Simulation summary

GeSiO$_{4}$ (space group P2$_{1}$, monoclinic), (001) facet, film thickness 21.4 Å by SevenNet-0 (machine-learned potential) → surface energy per unit area 1.4 J/m^2
zinc-blende gallium monoarsenide (space group F$\bar{4}$3m, cubic), (110) facet, film thickness 16.3 Å by DFT (LDA) → computed energy gap 0.5 eV; vs experiment: bulk GaAs (F-43m): band gap 1.42 eV (298 K, direct)
Zr$_{3}$SSe$_{5}$ (space group Cm, monoclinic) by PBE+D3(BJ) → incompressibility 37 GPa
Ni3Sn-type MoRh$_{3}$, neutral v$_\text{Mo}$, Mo-rich environment, 24 atoms per supercell by DFT (PBE) → E$_{f}$ 2.4 eV
CrB-type calcium monosilicide (space group Cmcm, orthorhombic), (100) facet, film thickness 13.5 Å by DFT (r2SCAN) → electronic density of states near the Fermi level (within about 0.2 eV) 0.434 states/eV per atom
GeSb$_{2}$Se$_{2}$Te$_{2}$ (space group R3m, rhombohedral), 2D sheet, 2-layer slab by HSE03 (remark: doubtful) → ionization energy 5.9 eV
InAlPSb (space group R3m, rhombohedral), (11$\bar{2}$0) facet, film thickness 4.3 Å by revPBE → ionization energy 5.3 eV
tantalum(IV) carbide (TaC) (space group P6$_{3}$mc, hexagonal), neutral C$_\text{i}$, Ta-rich environment, 36 atoms per supercell by DFT (r2SCAN) → E$_{f}$ 2.1 eV
Zn$_{5}$S$_{4}$Se (space group R3m, rhombohedral), (11$\bar{2}$0) facet, film thickness 5.7 Å by DFT (PBEsol) → surface energy per unit area 0.5 J/m^2
Pb2CGe (space group R3m), (11-20) surface, 4.9 Å film by DFT (LDA) → work function Φ 4.2 eV
Zr$_{2}$RuC (space group P6$_{3}$/mmc, hexagonal), neutral Ru$_\text{i}$, 32-site supercell by DFT (PBEsol) → electronic density of states near the Fermi level (within about 0.4 eV) 0.630 states/eV per atom
WMoSTe$_{3}$ (space group P3m1, trigonal), Sb$_\text{Te}$ (site 1 of 3), 16.7% Sb doping by rev-vdW-DF2 → computed energy gap between occupied and unoccupied states 0.000 eV
YCo$_{3}$NiB (space group P6/mmm, hexagonal) by TPSS (remark: doubtful: it includes the strain energy of another functional's geometry) → formation enthalpy -0.3 eV/atom
Sb2SeTe2 (space group Pm), (010) surface, 14.7 Å film by hybrid DFT (HSE06) → computed minimum direct band gap 0.790 eV; vs experiment: bulk Sb2SeTe2 (alloy, R-3m): band gap 0.38 eV (4.2 K, infrared transmission)
HfTi$_{3}$O$_{8}$ (space group Cmmm, orthorhombic), neutral Hf$_\text{Ti}$ (site 1 of 2), 24-atom supercell, elemental reference states by DFT (PBEsol) (remark: doubtful) → E$_{f}$ -1.0 eV
Nb$_{2}$W$_{2}$S$_{5}$Se$_{3}$ (space group P3m1, trigonal), Bi$_\text{Se}$ (site 2 of 3), 1/9 substitution by PBE+D3(BJ) → electronic density of states near the Fermi level (within about 0.4 eV) 0.373 states/eV per atom
nickel monotelluride (NiTe) (space group R$\bar{3}$m, rhombohedral), 2D sheet, 2-layer slab by DFT (r2SCAN) → electronic density of states near the Fermi level (within about 0.2 eV) 0.699 states/eV per atom
beta-Sn (space group I41/amd), (100) surface, 14.5 Å film by WC → electronic density of states near the Fermi level (within about 0.2 eV) 0.532 states/eV per atom
NbWTe4 (space group Pmn2_1), ultrathin sheet, 1L by PBE+D3(BJ) → formation enthalpy -0.1 eV/atom
Ge$_{3}$As$_{4}$ (space group P31c, trigonal) by SevenNet-l3i5 (machine-learned potential) → formation enthalpy 0.1 eV/atom
CdI2-type germanium(II) iodide (space group P$\bar{3}$m1, trigonal), 2D sheet, 1-layer slab by DFT (PBE) → ionization energy 5.8 eV
Sn$_{2}$S$_{3}$Se (space group P3m1, trigonal), neutral Se$_\text{Sn}$ (next to 3 S and 3 Se), 24-atom supercell, elemental reference states by PBE+D3(BJ) → E$_{f}$ 1.8 eV
2H-MoTe2 (space group P63/mmc), sheet, 1 layer by vdW-DF-cx → EA 3.9 eV; vs experiment: MoTe2 (P63/mmc): electron affinity 4.14 eV (film, 5.6 nm, UPS valence edge combined with the Tauc gap)
MgAg3 (space group I4/mmm), (100) surface, 8.1 Å film by EAM (force field) → surface energy per unit area 0.8 J/m^2
AuIn2 (space group Fm-3m) by DFT (PBE) → electronic density of states near the Fermi level (within about 0.2 eV) 0.349 states/eV per atom, avg. Fermi velocity v$_{F}$ 11.33 10⁵ m/s
ZrPI, neutral v$_\text{Zr}$ in a sheet, 36-site supercell by r2SCAN+rVV10 → computed largest eigenvalue gap in the neighborhood of the Fermi level 0.931 eV, computed energy gap between occupied and unoccupied states 0.439 eV
ZrTiSi4 (space group F222), (110) surface, 6.4 Å film by DFT (PBEsol) → work function Φ 4.0 eV
TiMo (space group Cmmm) by PET-MAD-S 1.6 (machine-learned potential) → volume 16 Å³ per atom
In2C3N6 (space group R-3c) by DFT (PBEsol) → crystal density 3.738 g/cm3, average distance from each atom to its closest neighbor 1.406 Å, cell length a 6.098 Å, c lattice constant 28.95 Å, avg. distance from In to its 6 NNs 2.236 Å
K$_{2}$BiSbF$_{12}$ (space group Cmmm, orthorhombic) by DFT (PBE) → electron effective mass m* 2.37 m_0
InAlP$_{2}$ (space group P3m1, trigonal), (11$\bar{2}$0) facet, film thickness 8.0 Å by hybrid DFT (HSE06) → ionization energy 6.0 eV
B2 ScRu, (110) facet, film thickness 9.1 Å by DFT (PBEsol) → work function Φ 3.7 eV